DFT results

## (010)-oriented monoclinic Al₂GaAsSb₂ surface (Cm), 8.5 Å thick
PBEsol results
ionization potential: 4.91 eV

## monoclinic TaTi₂Sc₃N₆ (C2/m), neutral Ti vacancy, 36-atom simulation cell
r2SCAN results
mean outward shift of the defect site's first shell of neighbours: 0.115 Å
largest shift of a host atom: 0.131 Å

## HfPd5Cu2 (C2/m), neutral Pd-on-Cu antisite, 32-atom cell
r2SCAN results
density of states within about 0.4 eV of the Fermi level: 0.284 states/eV per atom

## Fe2Pt2Ni7 (C2/m)
r2SCAN results
mean distance from Fe to its 12 nearest neighbours: 2.512 Å

## (100)-oriented tetragonal AuRhNb surface (I4mm), 8.4 Å thick
HSE06 results
work function: 4.34 eV

## tetragonal La₅CaS₈ (I4̄)
vdW-DF-cx results
density of states within about 0.4 eV of the Fermi level: 0.513 states/eV per atom

## vacancy-ordered double perovskite K2TiCl6 (Fm-3m), (111) surface, 16.9 Å film
PBEsol results
ionization potential: 6.71 eV

## Sr4Ga3Ge (Pmm2), La substituting for Sr (next to 5 Ga and 2 Ge), 1 in 16
PBEsol results
substitution energy: -0.21 eV

## (010)-oriented monoclinic YO₂ surface (C2/m), 5.6 Å thick
r2SCAN results
electron affinity: 1.09 eV

## monoclinic Co₆Fe₂Sc₅Zr₃ (C2)
MACE-MPA-0 (machine-learned potential) results
volume: 15.6 Å³ per atom

## monoclinic Sn₃ZrSe₈ (P2/m)
r2SCAN+D3(BJ) results
volume: 26.3 Å³ per atom

## (110)-oriented monoclinic Ba₄SbBr₅ surface (C2/m), 4.7 Å thick
LDA results
remark: doubtful: it includes the strain energy of another functional's geometry
surface energy: 0.35 J/m²

## (101̄0)-oriented beta-NaN₃ surface, 7.4 Å thick
rev-vdW-DF2 results
remark: doubtful: it includes the strain energy of another functional's geometry
surface energy: 0.54 J/m²

## AlSiTe (R-3m), sheet, 1 layer
HISS+SOC results
ionization potential: 5.55 eV

## rhombohedral NiF₃ (R3̄)
HSE06 results
remark: doubtful: the result may owe much to the strain of another method's geometry
calculated band gap: 1.03 eV

## tetragonal ZnNi₄Ca₂P₃ (P4̄m2), neutral P vacancy (5-fold site), vs. pure elements, 30 atoms/cell
PET-OMAD-S (machine-learned potential) results
defect formation energy: 3.34 eV

## (100)-oriented tetragonal FeYSi surface (P4/nmm), 6.0 Å thick
BEEF-vdW results
remark: doubtful: it includes the strain energy of another functional's geometry
surface energy: 1.77 J/m²

## cubic AuTi₃H₃ (Pm3̄n), Ga-for-Au substitution, sublattice concentration 1/4
PBEsol+SOC results
density of states within about 0.4 eV of the Fermi level: 0.574 states/eV per atom

## monoclinic Sb₄Te₃ (C2/m), Pb-for-Sb substitution (site 4 of 4), sublattice concentration 1/24
LDA results
substitution energy: -0.44 eV

## orthorhombic GaCuPdO₄ (Imma), Co-for-Pd substitution, sublattice concentration 1/4
PBEsol results
substitution energy: -1.50 eV

## Cu2CdSnSe4 (Fmm2)
r2SCAN results
volume: 24.6 Å³ per atom
experiment: Cu2CdSnSe4 (I-42m): volume = 24.26 Å³/atom (diffraction)

## (0001)-oriented rhombohedral AuPd₂Ca₄ surface (R3̄m), 8.1 Å thick
WC results
calculated band gap: 0.00 eV

## (001)-oriented orthorhombic Cu₆Pd₅Fe surface (Immm), 17.2 Å thick
r2SCAN results
net moment: 0.34 μB per atom

## tetragonal La₈Ge₅As (I4̄), neutral As-on-Ge antisite defect (site 1 of 2), 28-atom simulation cell
r2SCAN results
density of states within about 0.4 eV of the Fermi level: 0.677 states/eV per atom